Simulation summary

compound & space group & experiment & functional & remark & result \\
\hline
orthorhombic Fe$_{7}$C$_{3}$ & #62 & Fe7C3 (hexagonal, ferromagnetic, P63mc): bulk modulus 186 GPa (300 K, powder XRD in diamond-anvil cell) & PBE+D3 & - & B$_{0}$ 263 GPa \\
yttrium nickel silicide YNiSi$_{3}$ & #65 & a = 3.93, b = 21.021, c = 3.96 Å (single crystal, single-crystal X-ray diffraction, on the paper's own axes) & r2SCAN0 & - & lattice parameter along the a axis 3.902 angstrom; b-axis lattice constant 20.838 angstrom; unit-cell parameter c 3.935 angstrom \\
Li$_{2}$PbGeS$_{4}$ & #121 & - & B3LYP & - & V/N 22.1 Å^3/atom \\
coloradoite (HgTe) & - & bulk modulus 42.3 GPa (zincblende) & BLYP & - & B$_{0}$ 26 GPa \\
bixbyite Y$_{2}$O$_{3}$ & - & bulk modulus 150 GPa (cubic) & RPBE & - & B$_{0}$ 128 GPa \\
orthorhombic EuMnO$_{3}$ & - & - & r²SCAN & - & atomization energy per atom 5.54 eV/atom \\
HgCr2Se4 & Fd-3m & ordered moment 3 μB (for Cr, 2 K, saturation magnetization per Cr ion) & HSE06+D3 & D3 may have made this false & spin magnetic moment of Cr 2.97 μB \\
Cu12Sb4S13 & I-43m & a = 10.34 Å (tetrahedrite) & PBE & - & lattice parameter along the a axis 10.389 angstrom \\